First-principles data

Crystal & Symmetry & System & Functional & Remark & Mean atomic volume [Å³ per atom] & experiment \\
\hline
Na3AlAs2 & Ibam & - & vdW-DF-C09 & - & 23.7 & - \\
hexagonal WN & P$\bar{6}$m2 & - & LDA & - & 9.8 & volume 10.23 Å³/atom (diffraction) \\
NbMoGe$_{4}$ & C2/m & - & HSE06 & - & 15.4 & - \\
In$_{3}$GaP$_{3}$As & Pm & under biaxial strain of -1.5% in the (001) plane & PBEsol & - & 24.1 & - \\
Na$_{2}$MgHgF$_{6}$ & R3 & uniaxial strain ∥ [1$\bar{1}$00]: -0.5% & PBEsol & - & 13.4 & - \\
SnGe12Si3 & P3m1 & - & BEEF-vdW & - & 24.2 & - \\
Sc$_{2}$Au$_{3}$In$_{2}$ & R$\bar{3}$m & - & PBEsol & - & 20.7 & - \\
TaNb2HfN4 & Pmm2 & - & r2SCAN+SOC & - & 11.1 & - \\
Mg$_{4}$ZnO$_{5}$ & Immm & - & r²SCAN & - & 9.3 & - \\
Cs$_{2}$HgClBr$_{3}$ & Immm & under biaxial strain of +1% in the (100) plane & r2SCAN+rVV10+SOC & - & 37.8 & - \\
Ti2GaN & R-3m & - & PET-OMat-S (machine-learned potential) & - & 13.2 & - \\
LiIr & P$\bar{6}$m2 & - & vdW-DF & - & 13.8 & volume 13.36 Å³/atom (diffraction) \\
As$_{4}$Se$_{3}$ & R$\bar{3}$m & - & LDA & doubtful: it relaxed to a cell whose proportions differ from the given one's by over 8% & 21.2 & - \\
TiZr2S6 & C2/m & - & LDA & - & 19.8 & - \\
AgAuS & P2$_{1}$/m & under biaxial strain of +1% in the (100) plane & r2SCAN+D3(BJ) & - & 22.0 & - \\
CaLa$_{2}$Ga$_{3}$ & P4/mmm & - & MACE-MPA-0 (machine-learned potential) & - & 26.0 & - \\
YCu4Ag & F-43m & - & r2SCAN+D3(BJ) & - & 14.5 & - \\
NiCuIn$_{4}$ & P4/mmm & - & PET-OMat-S (machine-learned potential) & - & 20.8 & - \\
In$_{2}$PSb & C2/m & - & HSE06 & - & 24.2 & - \\
Na$_{2}$CaMgAs$_{2}$ & P$\bar{4}$m2 & - & HISS & - & 26.3 & - \\
TiSe$_{2}$ & R3m & - & vdW-DF2 & - & 25.3 & TiSe2 (P-3m1): volume 21.80 Å³/atom (diffraction) \\
Ba$_{2}$CoGa & R3m & uniaxial strain ∥ [11$\bar{2}$0]: +1% & PET-OMat-S (machine-learned potential) & - & 36.4 & - \\
Cu$_{2}$CdSnSTe$_{3}$ & Cm & at 0.5 GPa & MACE-MPA-0 (machine-learned potential) & - & 28.3 & - \\
InSb & - & - & PET-OMAD-S+D3(BJ) (machine-learned potential) & - & 33.3 & volume 33.98 Å³/atom (diffraction) \\